1. Mg5Ru (space group C2/m), (10-1) facet: r2SCAN surface energy 0.85 J/m²
2. tetragonal Cu2S: HSE06 theoretical least direct gap 1.56 eV, density 5.83 g/cm³, energy above competing phases 20 meV/atom; vs experiment: density = 5.93 g/cm³ (tetragonal, quenched high-pressure form, specific gravity); Cu2S (monoclinic low chalcocite, P21/c): smallest direct gap = 1.28 eV (nanostructure, film, UV-visible reflectance)